{"formula": "titanium iron nitride Ti3FeN", "sg": "Cmcm", "case": "(110) slab, slab thickness = 8.6 Å", "xc": "HSE", "workfunction [eV]": 2.95}
{"formula": "intermetallic La5Ag3", "sg": "P4/mmm", "xc": "r²SCAN", "density of states within about 0.2 eV of the Fermi energy [states/eV per atom]": 1.161}
{"formula": "Y3Co", "sg": "Pnma", "case": "(001) surface, 9.3 Å film", "xc": "GGA-PBEsol", "density of states within about 0.2 eV of the Fermi energy [states/eV per atom]": 1.327}
{"formula": "titanium cobalt palladium antimonide Ti8Co2PdSb4", "sg": "C2", "case": "Hf_Ti, 1 in every 16 substituted", "xc": "vdW-DF3-opt2", "remark": "doubtful: it includes the strain energy of another functional's geometry", "energy of substitution [eV]": 0.08}
{"formula": "AlB2P2As", "sg": "P21", "case": "V_B (q = 0) (next to 4 P), supercell size: 48 atoms, reference: pure elements", "xc": "r²SCAN", "E_form [eV]": 2.48}
{"formula": "magnesium scandium bromide MgSc2Br6", "sg": "C2/m", "case": "Sc_i (q = 0), supercell of 27 atoms", "xc": "rVV10", "density of states within about 0.4 eV of the Fermi energy [states/eV per atom]": 0.539}
{"formula": "TiZrHfCo6Si6", "sg": "Fmm2", "xc": "r²SCAN", "calculated density [g/cm3]": 7.162, "average nearest-neighbor distance [Å]": 2.337, "unit-cell parameter a [Å]": 5.211, "lattice parameter b [Å]": 9.567, "lattice parameter c [Å]": 15.62, "mean nearest-neighbour (NN) distance of zirconium for a coordination number of 16 [Å]": 2.942}
{"formula": "europium cobalt germanide EuCoGe3", "sg": "I4mm", "case": "Pb_Ge (6-fold site), 1 in every 15 substituted", "xc": "r²SCAN", "energy of substitution [eV]": 0.98}
{"formula": "cesium magnesium thallium telluride CsMgTlTe2", "sg": "C2/m", "case": "(010) slab, slab thickness = 7.0 Å", "xc": "HSEsol", "electron affinity [eV]": 2.13}
{"formula": "indium palladium antimonide InPd4Sb3", "sg": "Imm2", "case": "(100) slab, slab thickness = 8.1 Å", "xc": "GGA-PBEsol", "theoretical band-gap energy [eV]": 0.00}
{"formula": "zirconium nitride Zr3N4", "sg": "R-3m", "case": "(11-20) slab, slab thickness = 3.4 Å", "xc": "HISS", "theoretical band-gap energy [eV]": 2.62, "experimental value": "bulk Zr3N4 (cubic (c-Zr3N4), I-43d): band gap = 1.6 eV"}
{"formula": "LaRh2P2", "sg": "I4/mmm", "case": "neutral Rh vacancy (5-fold site), 30-atom cell, from the pure elements", "xc": "r²SCAN", "E_form [eV]": 2.29}
{"formula": "TaNb2W3", "sg": "P4/mmm", "case": "(101) surface, 12.2 Å film", "xc": "SevenNet-l3i5 (machine-learned potential)", "surface energy σ [J m-2]": 3.63}
{"formula": "In4S2Se3Te", "case": "neutral Se vacancy (site 2 of 3) in a sheet, 20-atom cell", "xc": "PBEsol+D3(BJ)", "remark": "doubtful", "ionisation energy [eV]": 5.92}
{"formula": "Cs2InCrI6", "sg": "Fm-3m", "xc": "GGA-PBEsol", "remark": "not the ground state", "ΔEf [eV atom⁻¹]": -1.05}
{"formula": "Si", "case": "Fe_Si, 1 in every 32 substituted", "xc": "PBEsol+DMFT", "largest long-lived d-shell local moment in the paramagnetic state [Bohr magnetons]": 0.056, "largest unscreened (instantaneous) d-shell local moment [Bohr magnetons]": 1.653}
{"formula": "AlB2N3", "sg": "P63/mcm", "case": "2D form, 3-layer stack", "xc": "rVV10", "cleavage energy Ecl [J m-2]": 0.36}
{"formula": "Zr2TiC2", "sg": "C2/m", "case": "(010) surface, 4.7 Å film", "xc": "GGA-PBEsol", "workfunction [eV]": 3.58}
{"formula": "1T-TiS2", "sg": "P-3m1", "case": "Ge substituting for S, 1 in 18", "xc": "rVV10", "density of states within about 0.4 eV of the Fermi energy [states/eV per atom]": 0.529}
{"formula": "ordered Hf2.5Zr1.5N", "sg": "C2/c", "case": "O_i (q = 0), supercell of 40 atoms", "xc": "GGA-PBEsol", "density of states within about 0.4 eV of the Fermi energy [states/eV per atom]": 0.830}
{"formula": "intermetallic SrCaAuAl", "sg": "Amm2", "case": "(010) slab, slab thickness = 8.7 Å", "xc": "r²SCAN", "density of states within about 0.2 eV of the Fermi energy [states/eV per atom]": 0.747}
{"formula": "copper tin telluride Cu2SnTe3", "sg": "Imm2", "case": "Pb_Cu, 1 in every 10 substituted", "xc": "r²SCAN", "energy of substitution [eV]": 0.75}
{"formula": "intermetallic TiZnGa", "sg": "P-6m2", "case": "(11-20) slab, slab thickness = 12.5 Å", "xc": "rev-vdW-DF2", "remark": "doubtful: it includes the strain energy of another functional's geometry", "surface energy σ [J m-2]": 1.54}
{"formula": "Na2BiInSe4", "sg": "P2/m", "case": "neutral Bi-on-Na antisite (site 1 of 2), 32-atom cell, from the pure elements", "xc": "SevenNet-0 (machine-learned potential)", "E_form [eV]": 1.47}
{"formula": "intermetallic CoNi2Au3Sn6", "sg": "C2/m", "case": "(100) slab, slab thickness = 6.3 Å", "xc": "HSE", "theoretical band-gap energy [eV]": 0.00}
{"formula": "intermetallic Ti4VAl", "sg": "Amm2", "xc": "r²SCAN", "cell volume per atom [Å3/atom]": 16.2}
{"formula": "wurtzite HgTe", "sg": "P63mc", "xc": "PET-OMAD-S (machine-learned potential)", "cell volume per atom [Å3/atom]": 34.6, "experimental value": "HgTe (F-43m): volume = 33.50 Å³/atom (diffraction)"}
{"formula": "Sc4La2Ge3O2", "sg": "I4/mmm", "case": "(101) slab, slab thickness = 12.6 Å", "xc": "LDA", "density of states within about 0.2 eV of the Fermi energy [states/eV per atom]": 0.677}
{"formula": "lithium niobite (NbLiO2)", "case": "Ir_Li, 5.56% Ir-doped", "xc": "r2SCAN0", "theoretical widest DOS gap near the Fermi level EF [eV]": 3.160, "theoretical electronic gap between occupied and empty levels [eV]": 3.160, "total spin magnetic moment of the cell [Bohr magnetons]": 2, "largest on-site spin moment [Bohr magnetons]": 1.494}
{"formula": "potassium lanthanum titanium oxide KLaTi2O6", "sg": "P4/mmm", "case": "N_O (site 3 of 3), 1 in every 24 substituted", "xc": "GGA-PBEsol", "theoretical widest DOS gap near the Fermi level EF [eV]": 1.408, "theoretical electronic gap between occupied and empty levels [eV]": 0.000}
{"formula": "cesium silver niobium selenide Cs2AgNbSe4", "sg": "Fddd", "case": "Sn_Nb, 1 in every 4 substituted", "xc": "OFR2", "total spin magnetic moment of the cell [Bohr magnetons]": 1.007, "largest on-site spin moment [Bohr magnetons]": 0.080}
{"formula": "TiHf2GeO8", "sg": "Pmmm", "case": "V_O (q = 0) (next to 1 Hf and 2 Ti), supercell size: 36 atoms, reference: pure elements", "xc": "HSE", "remark": "doubtful: it includes the strain energy of another functional's geometry", "E_form [eV]": 5.70}